Calculated properties

We ran WC on manganese tin sulfide (Mn2SnS4) in Cmmm, no. 65 and found that its net magnetization is 0.00 μB/atom.

We ran PBE on sodium thallium lithium sulfide (NaTl3Li4S4) in P-43m, no. 215 and found that its ΔHf is -0.67 eV/atom.

We ran PBE on Mn (manganese) in Im-3m, no. 229 and found that its average volume per atom is 11.0 Å^3/atom. Experimentally, Mn (I-43m) has a volume of 12.21 Å³/atom (298 K, diffraction).

We ran PBE on NiAl3 (nickel trialuminide) in R-3m, no. 166 ((0001)-plane biaxial strain: +0.75%) (remark: doubtful) and found that its ⟨vF⟩ is 6.511 10⁵ m/s.

We ran PBE+D3(BJ) on MoReS2Se2 in P-6m2, no. 187 ([1-100] axis strained uniaxially by -1%) and found that its cell parameter a is 3.132 Å, its cell parameter along the c axis is 12.57 Å, its crystal density is 7.796 g/cm³, its average nearest-neighbor distance ⟨dNN⟩ is 2.464 Å, its minimum distance from Mo to its nearest neighbors is 2.395 Å and its d_max from Mo to its first coordination shell is 2.402 Å.

We ran PBE on zincblende indium phosphide and found that its average electron effective mass is 0.03 m_e. Experiment gives it an electron mass of 0.077 m_e (conductivity).

We ran PBEsol on scandium gallium aluminum nitride (ScGa2AlN4) in P-42m, no. 111 (pressurized to 4 GPa) and found that its lowest zone-center optical phonon frequency (negative if imaginary) is 181.3 1/cm and its ⟨ε∞⟩ is 5.951.

We ran PBE on wurtzite magnesium sulfide and found that its compression modulus is 56 GPa. Experimentally, MgS (Fm-3m) has a bulk modulus of 78.9 GPa (powder, high-pressure equation of state).

We ran LDA+U on cubic rubidium cadmium fluoride in Pm-3m, no. 221 and found that its average volume per atom is 16.4 Å^3/atom.

We ran PBE+SOC on a 2D sheet of GeTe (germanium telluride) (+0.5% in-plane biaxial strain) and found that its E_vac − E_VBM is 4.01 eV.

We ran MACE-MPA-0+D3(BJ) (machine-learned potential) on AgGaCl4 (silver tetrachlorogallate) in C2/m, no. 12 and found that its ΔHf is -1.02 eV/atom.

When TaNbW2Al12 intermetallic in Pmmm, no. 47 is calculated with PET-OMat-S (machine-learned potential), the lowest zone-center optical phonon frequency (negative if imaginary) is 76.92 1/cm.

When tantalum niobium carbide (Ta3NbC4) in Pm-3m, no. 221 ((001)-plane biaxial strain: +2.4%) is calculated with PBE, the lowest zone-center optical phonon frequency (negative if imaginary) is 130.2 1/cm.

When silver zinc tin telluride (Ag2ZnSnTe4) in Ama2, no. 40 is calculated with PBEsol, the ΔHf is -0.11 eV/atom.

We ran PET-OMAD-S (machine-learned potential) on tantalum niobium phosphide (TaNb2P3) in P-6m2, no. 187 and found that its Hill-averaged shear modulus GH is 104.6 GPa, its aggregate Young's modulus Y (VRH) is 263.5 GPa, its elastic constant C11 is 248.8 GPa, its elastic constant C12 is 109.8 GPa, its elastic constant C13 is 151.6 GPa and its elastic constant C33 is 371.9 GPa.

We ran PBEsol on AsAl2BN4 in Cm (at 2 GPa) and found that its d_max from Al to its first coordination shell is 1.924 Å and its relative volume change is -1.048 %.